Simulation summary

| crystal | space group | case | method | cell volume per atom [Å^3/atom] | experiment |
|---|---|---|---|---|---|
| rhombohedral Li5NCl2 | R-3m, #166 | +1.5% uniaxial strain along [1-100] | r²SCAN | 13.6 | - |
| rock-salt ZrC | Fm-3m | - | GGA-PBE | 13.1 | volume 12.98 Å³/atom (298 K, diffraction) |
| monoclinic VTi3C2N2 | Cm, #8 | -1.2% biaxial strain in the (001) plane | GGA-PBEsol | 9.2 | - |
| orthorhombic AgCuHgI4 (silver copper mercury iodide) | P222, #16 | +2.4% biaxial strain in the (100) plane | GFN1-xTB (tight binding) | 37.1 | - |
| chalcopyrite copper aluminum sulfide | I-42d, #122 | - | SevenNet-l3i5 (machine-learned potential) | 18.7 | volume 18.57 Å³/atom (diffraction) |
| GeSb2Te4 | I-4m2 | at 2 GPa | GGA-PBEsol | 29.5 | - |
| hexagonal MoWP2Br2 | P-6m2, #187 | at 4 GPa | PBE+D3(BJ) | 17.1 | - |
| cubic ordered K1.5Li0.5O | Pn-3m, #224 | at 16 GPa | r²SCAN | 15.0 | - |
| Cd4ZnTe5 | Imm2 | -3% biaxial strain in the (001) plane | vdW-DF-C09 | 32.7 | - |
| cubic GaK2BO4 | F-43m, #216 | - | PET-MAD-S 1.6 (machine-learned potential) | 13.4 | - |
| monoclinic Ti7NiSi8 (titanium nickel silicide) | Pm, #6 | -1.2% biaxial strain in the (001) plane | r²SCAN | 14.2 | - |
| rock-salt yttrium monosulfide | - | - | GGA-PBE | 21.0 | volume 20.65 Å³/atom (diffraction) |
| Ti3C2 MXene | P6_3/mmc, #194 | at 2 GPa | GFN1-xTB (tight binding) | 12.1 | - |
| cubic perovskite strontium titanium oxide | - | +1% biaxial strain in the (001) plane | GGA-PBEsol | 12.0 | unstrained SrTiO3 (Pm-3m): volume 11.85 Å³/atom (diffraction) |
| alpha-MoB2 | P6/mmm | - | MACE-MPA-0 (machine-learned potential) | 8.8 | volume 8.36 Å³/atom (diffraction) |
| D022 tantalum trialuminide | - | -1% uniaxial strain along [001] | vdW-DF-C09 | 15.7 | unstrained TaAl3 (I4/mmm): volume 15.75 Å³/atom (293 K, diffraction) |
| orthorhombic ordered Nb0.25Ta0.75Si | Pmmm, #47 | at 5 GPa | GGA-PBEsol | 15.0 | - |
| PbSiAs2 | R3m | at 1.5 GPa | PET-MAD-S 1.6+D3(BJ) (machine-learned potential) | 27.5 | - |
| RhCo4Ni | Cm | +1% biaxial strain in the (001) plane | PET-OMat-S (machine-learned potential) | 11.6 | - |
| monoclinic stannic chloride (SnCl4) | P2/c, #13 | - | PBE+D3(BJ) | 27.0 | - |
| Ba2FeI6 | Fm-3m | - | GGA-PBE | 37.8 | - |
| tetragonal SnPbGe2 (tin lead germanide) | P-4m2, #115 | -3% uniaxial strain along [001] | GGA-PBEsol | 29.6 | - |
| hexagonal Sr4V2O9 (strontium vanadium oxide) | P6_3/m, #176 | - | PBE+U | 15.0 | - |
| Rh2O3(III)-type indium sesquioxide | - | - | r2SCAN+D3(BJ)-ATM | 12.5 | In2O3 (R-3c): volume 12.61 Å³/atom (diffraction) |